Simulation summary

CuIn2Se3I (No. 8) was studied in r²SCAN, where its volume equals 29.1 Å³/atom.
Within r2SCAN+U, Zn2V4O9 (C2/m) is found to have a volume of 10.3 Å³/atom.
Within r²SCAN, Gd2Zn6Ge3 (No. 189) is found to have a volume of 18.0 Å³/atom. Experimentally, it has a volume of 18.29 Å³/atom (diffraction).
scheelite lithium lutetium fluoride was studied in PBE0, where its volume equals 11.6 Å³/atom.
NaNi(SO4)F (No. 15) was studied in r2SCAN+U, where its volume equals 11.3 Å³/atom.
Within r²SCAN, Li3RuO4 (No. 13) is found to have a volume of 8.9 Å³/atom. In the lab, it shows a volume of 8.96 Å³/atom (293 K, diffraction).
Within r2SCAN+rVV10, La6N5 (No. 12) is found to have a volume of 20.1 Å³/atom.
AuI2 (No. 2) was studied in r2SCAN+rVV10, where its volume equals 34.1 Å³/atom.
Within r²SCAN, ordered W0.5Mo0.5Si2 (No. 123) is found to have a volume of 13.4 Å³/atom.
Within PBE0, Ba8In8O19 (Cm) is found to have a volume of 17.3 Å³/atom.
Y2MgGa2 (No. 127) was studied in r²SCAN, where its volume equals 23.3 Å³/atom.
Within r²SCAN, NaSbTe2 (R-3m) is found to have a volume of 31.7 Å³/atom.
Within r2SCAN+rVV10, CuAlSeS (No. 24) is found to have a volume of 19.7 Å³/atom.
Within r2SCAN+rVV10, ordered AgInSe0.5S1.5 (No. 5) is found to have a volume of 25.0 Å³/atom.
Nb4W5 (No. 139) was studied in r²SCAN, where its volume equals 16.7 Å³/atom.
BiSc(BO3)2 (No. 148) was studied in r2SCAN+rVV10, where its volume equals 11.3 Å³/atom.